Simulation summary

Task: estimate the PBE+D3 result for Rb3Ta2AsS11 [Cc].
Answer: calculated band gap 1.8 eV
Experimentally, it has an optical gap of 2.21 eV (powder, electronic absorption spectroscopy).

Task: estimate the r2SCAN0 result for Sr2Si5N8 [Pmn21] (on the r2SCAN structure).
Answer: calculated band gap 5.5 eV
Experimentally, Sr2Si5N8 (Pmn21) has an optical gap of 4.4 eV (approximate, reflection spectrum).

Task: estimate the G0W0@r2SCAN, plus r2SCAN's shift by spin-orbit coupling result for Sr2SnSe5 [#18] (based on the r²SCAN-rVV10 crystal structure).
Answer: calculated band gap 2.0 eV

Q: What does PBE0 give for double perovskite barium nickel tungstate?
A: The calculated band gap is 5.4 eV.
Experiment gives Ba2NiWO6 (Fm-3m) a band gap of 3.2 eV (powder, UV-visible diffuse reflectance).

Q: What does PBE0 give for orpiment (arsenic trisulfide) [#14] (based on the r²SCAN-rVV10 crystal structure)?
A: The calculated band gap is 3.4 eV.
Measurements on it find a band gap of 2.7 eV (monoclinic alpha (orpiment), optical absorption).

Task: estimate the HSEsol result for marcasite chromium diantimonide.
Answer: calculated band gap 0.0 eV
Experimentally, it has a band gap of 0.14 eV (200 to 260 K, thermal gap, resistivity versus temperature).

Task: estimate the DFT-HSE06 result for spinel cadmium chromium sulfide.
Answer: calculated band gap 2.0 eV
When it is measured, the optical gap is 1.6 eV (spinel, 298 K).

Task: estimate the HISS result for calcite-type gallium borate (r2SCAN-optimized structure).
Answer: calculated band gap 7.5 eV